{"formula": "BiSb (bismuth antimonide)", "sg": "P4/mmm", "case": "starting from the Pm structure", "xc": "PBEsol", "computed E_gap [eV]": 0.0}
{"formula": "ordered CsNbI1.5Br1.5", "sg": "Amm2", "case": "+1% biaxial (001) strain at constant perpendicular cell length", "xc": "PBEsol", "computed E_gap [eV]": 0.7}
{"formula": "BaAg2As2", "sg": "I4/mmm", "case": "+4.5% uniaxial strain along [100]", "xc": "PBEsol", "computed E_gap [eV]": 0.0}
{"formula": "La3ScGe3", "sg": "P-6m2", "case": "at 1.5 gigapascals", "xc": "PBE", "computed E_gap [eV]": 0.0}
{"formula": "SbNiO3", "sg": "P4mm", "case": "cell parameters taken from SbMnO3", "xc": "rev-vdW-DF2", "computed E_gap [eV]": 0.0}
{"formula": "Zn2SSe", "sg": "R3m", "case": "at 1 GPa", "xc": "HSE06@PBE", "computed E_gap [eV]": 2.7}
{"formula": "GeBi2Te4", "case": "isolated sheet", "xc": "WC", "computed E_gap [eV]": 0.9}
{"formula": "Ca4SnPbO8", "sg": "P2/m", "case": "-2% equibiaxial strain in (100)", "xc": "r2SCAN", "computed E_gap [eV]": 2.6}
{"formula": "PbTiO3 (lead titanium oxide)", "sg": "R3m", "case": "+1% uniaxial strain parallel to [0001]", "xc": "LDA", "computed E_gap [eV]": 2.1}
{"formula": "W2MoCrN4", "sg": "P-3m1", "xc": "AM05", "remark": "doubtful", "computed E_gap [eV]": 0.0}
{"formula": "PtCu3Al8", "sg": "C222", "case": "-1% equibiaxial strain in (100)", "xc": "PBEsol", "computed E_gap [eV]": 0.0}
{"formula": "ordered AlP0.5As0.5", "sg": "R3m", "case": "at 4 gigapascals", "xc": "HSE06@PBE", "computed E_gap [eV]": 2.0}
{"formula": "Ca3SiO", "sg": "Imma", "xc": "PBE", "computed E_gap [eV]": 0.1, "experiment": "band gap 0.87 eV (powder, diffuse reflectance)"}
{"formula": "Pt3ZnO6", "sg": "Cmmm", "xc": "GW (G0W0 from PBEsol)", "computed E_gap [eV]": 1.0}
{"formula": "ordered HfW0.5Mo1.5N3", "sg": "P3m1", "case": "uniaxial strain ∥ [0001]: +1.6%, transverse dimensions constant", "xc": "vdW-DF2", "computed E_gap [eV]": 0.0}
{"formula": "Sr2CdFeO4", "sg": "I4/mmm", "case": "-1.6% biaxial strain in the (100) plane", "xc": "PBEsol", "computed E_gap [eV]": 0.0}
{"formula": "B20 ruthenium monosilicide", "xc": "PBEsol", "computed E_gap [eV]": 0.2, "experiment": "band gap 0.26 eV (electrical transport)"}
{"formula": "ordered W0.5Mo0.5O2", "sg": "P-6m2", "case": "-2% equibiaxial strain in (0001)", "xc": "HSE06@PBE", "computed E_gap [eV]": 1.7}
{"formula": "spinel zinc indate", "xc": "HSE03", "computed E_gap [eV]": 2.7}
{"formula": "ZrSiC2", "sg": "P63mc", "xc": "PBE", "computed E_gap [eV]": 0.7}
{"formula": "ordered CdSe0.5Te0.5", "sg": "P-4m2", "xc": "PBEsol", "computed E_gap [eV]": 0.4}
{"formula": "spinel magnesium thioaluminate", "xc": "PBE", "computed E_gap [eV]": 2.5, "experiment": "MgAl2S4 (Pnma): band gap 4.14 eV (single crystal, 300 K, optical energy gap)"}
{"formula": "GeSi5C6", "sg": "P3m1", "xc": "PBE", "computed E_gap [eV]": 1.8}
{"formula": "ordered Ga0.8Al0.2Sb0.2As0.8", "sg": "I-4m2", "xc": "PBE+D3", "computed E_gap [eV]": 0.3}